Simulation summary

With DFT-PBE, we obtain for LaBiO₃ in R3c a formation energy per atom of -2.29 eV atom⁻¹.
With DFT-PBEsol, we obtain for zinc-blende CdS in F-43m (-1.5% uniaxial strain along [001]) (remark: doubtful) an average high-frequency dielectric constant of 6.479 and a long-wavelength index of refraction (isotropic average) of 2.545. Experimentally, unstrained CdS (hawleyite, F-43m) has a refractive index of 2.5 (at 589 nm). Experimentally, unstrained CdS (zincblende, F-43m) has an electronic permittivity of 5.27.
Calculations on Al₂YLaO₆ in I-42m (ε_biax = +3% in the (100) plane, all other strains zero) with DFT-PBE yield a calculated band-gap energy of 3.49 eV.
Calculations on TaAlO₄ in P-4m2 (P = 8 GPa) with DFT-PBE yield a mean atomic volume of 9.7 A^3/atom. As measured, TaAlO4 (C2/m) at ambient pressure has a volume of 11.73 Å³/atom (diffraction).